Calculations on VPd3Ni2SiGe2 (space group Pm) (+1.2% biaxial strain in the (001) plane) with revPBE yield an average DOS within approximately ±0.2 eV of the Fermi level of 0.635 states/eV per atom, a spin polarization near EF of -14.79 % and a maximum local spin moment of 1.319 Bohr magnetons.

With DFT (PBEsol), we obtain for Hf4CN (space group I-4m2) (-2.25% biaxial strain in the (001) plane) an average DOS within approximately ±0.2 eV of the Fermi level of 0.366 states/eV per atom and a mean in-plane stress (negative in compression) of -11.02 GPa.

Calculations on CdSnO2 (space group P4/mmm) with LAK yield an average DOS within approximately ±0.2 eV of the Fermi level of 0.092 states/eV per atom.

Calculations on P-Ti3AlC with revPBE yield an average DOS within approximately ±0.2 eV of the Fermi level of 0.620 states/eV per atom.

Calculations on TiMoN2 (space group P4/mmm) with DFT (r2SCAN) yield an average DOS within approximately ±0.2 eV of the Fermi level of 0.551 states/eV per atom and an average band velocity magnitude at EF of 5.554 10⁵ m/s.

Calculations on SiGa (space group I-4m2) with PBE+SOC yield an average DOS within approximately ±0.2 eV of the Fermi level of 0.424 states/eV per atom and an average band velocity magnitude at EF of 11.55 10⁵ m/s.

With r²SCAN+rVV10, we obtain for ZrTi2Si2Ge (space group Cmmm) (at 10 GPa) an average DOS within approximately ±0.2 eV of the Fermi level of 0.470 states/eV per atom.

Calculations on Fe3Ge (space group Pm-3m) with revTPSS yield an average DOS within approximately ±0.2 eV of the Fermi level of 0.636 states/eV per atom, an average band velocity magnitude at EF of 2.804 10⁵ m/s, a spin polarization near EF of -48.52 % and a maximum local spin moment of 2.159 Bohr magnetons. In experiments on it, the ordered moment is 2.2 μB (for Fe, by magnetisation measurements).

With PBE+D3(BJ), we obtain for Ti3Se2Te4 (space group P3m1) (+1.5% uniaxial strain along [11-20]) an average DOS within approximately ±0.2 eV of the Fermi level of 0.441 states/eV per atom, a strain energy Es of 1.119 meV per atom and a tension-positive uniaxial stress of 1.196 GPa.

Calculations on Cu2AuAg (space group Pmm2) (+1% biaxial strain in the (001) plane) with DFT (PBEsol) (remark: doubtful) yield an average DOS within approximately ±0.2 eV of the Fermi level of 0.291 states/eV per atom.

With DFT (LDA), we obtain for SnGeN2 (space group P-6m2) an average DOS within approximately ±0.2 eV of the Fermi level of 0.521 states/eV per atom.

Calculations on ZrMoSe5 (space group I4mm) with SCAN yield an average DOS within approximately ±0.2 eV of the Fermi level of 0.595 states/eV per atom.